Simulation summary

* post-perovskite CaIrO3: r²SCAN+D3 cell volume per atom 11.2 Å³/atom [experiment: volume 11.31 Å³/atom (293 K, diffraction)]
* yellow-phase CsSnI3 in Pnma: r²SCAN+D3 cell volume per atom 44.0 Å³/atom [experiment: volume 43.59 Å³/atom (300 K, diffraction)]
* CrB-type YSi: revTPSS cell volume per atom 21.3 Å³/atom
* zinc-blende BeTe: PBEsol cell volume per atom 22.0 Å³/atom